{"compound": "fluorite-type IrO2", "method": "MACE-MPA-0 (machine-learned potential)", "volume [Å³ per atom]": 10, "lab value": "IrO2 (P42/mnm): volume 10.68 Å³/atom (diffraction)"}
{"compound": "Cr4Co4Ga7", "space_group": "I4/mmm", "method": "DFT (PBE)", "unit cell dimension a [angstrom]": 12.91, "c lattice constant [angstrom]": 5.045}
{"compound": "CuAu-ordered In0.5Ga0.5Sb", "system": "+2% uniaxial strain along [110]", "method": "AM05", "volume [Å³ per atom]": 32}
{"compound": "TiIr3O8", "space_group": "P2/m", "system": "+3% uniaxial strain along [001]", "method": "SevenNet-0 (machine-learned potential)", "ΔE vs. the undeformed cell [meV/atom]": 2.313, "tension-positive uniaxial stress [GPa]": 2.273}